| formula | symmetry | case | functional | result | observed |
|---|---|---|---|---|---|
| orthorhombic MgHg2ZnSe4 | Ama2, no. 40 | - | GGA-PBEsol | heat of formation -0.54 eV per atom | - |
| TaRuCo2 | P4/mmm | +1.2% uniaxial strain along [100] | PET-OMAD-S (machine-learned potential) | strain energy 1.266 meV per atom; applied uniaxial stress (σ > 0 for tension) 2.663 GPa | - |
| monoclinic Ag2SiTe3 | Cc, no. 9 | - | mBJ | directional harmonic mean hole mass ⟨1/m_h*⟩⁻¹ 0.326 mₑ | - |
| cubic Zr3TiO8 | P-43m, no. 215 | under biaxial strain of -1.2% in the (001) plane | MN15-L | calculated bandgap 4.48 eV | - |
| tetragonal Ba6SiGeO2 | I-42m, no. 121 | +3% axial strain in the [110] direction | r²SCAN | strain energy 4.493 meV per atom; applied uniaxial stress (σ > 0 for tension) 1.620 GPa | - |
| MgCd3S2Se2 | R-3m | - | r²SCAN | heat of formation -0.91 eV per atom | - |
| hexagonal CeZnIn | P63/mmc, no. 194 | under biaxial strain of +1.5% in the (11-20) plane | GGA-PBEsol | V/N 22.9 A^3/atom | - |
| monoclinic Au7Ag2In2 | C2/m, no. 12 | - | MACE-MPA-0 (machine-learned potential) | V/N 20.0 A^3/atom | - |
| orthorhombic CdZn2STe2 | C222, no. 21 | - | GGA-PBEsol | K_0 59 GPa | - |
| monoclinic InGa3AlSb5 | Cm, no. 8 | +3% axial strain in the [1-100] direction | PET-MAD-S 1.6 (machine-learned potential) | strain energy 5.630 meV per atom; applied uniaxial stress (σ > 0 for tension) 2.068 GPa | - |
| rhombohedral In3B4N4P3 | R3m, no. 160 | - | rev-vdW-DF2 | DOS within ~0.4 eV of E_F 0.145 states/eV per atom | - |
| cubic Ba3IrO6 | Fm-3m, no. 225 | - | PBEsol+SOC | DOS within ~0.2 eV of E_F 0.444 states/eV per atom; highest spin moment of any atom 0.995 μ_B; maximum absolute site-resolved orbital moment m_orb 0.091 μ_B | - |
| Sc6NiPt3Cu6 | P-6 | at 6 GPa | HSE06 | calculated bandgap 0.00 eV | - |
| rhombohedral Ga4PBi3 | R3m, no. 160 | fixed Ga4AsBi3 cell | GGA-PBEsol | DOS within ~0.2 eV of E_F 0.122 states/eV per atom | - |
| monoclinic Cd2Zr3O8 | C2/m, no. 12 | - | r²SCAN | average electron effective mass 0.49 mₑ | - |
| rhombohedral elemental selenium (Se) | R-3m, no. 166 | at 4 gigapascals | rev-vdW-DF2 | V/N 22.9 A^3/atom | Se (P21/c) at ambient pressure: volume 30.28 Å³/atom (diffraction) |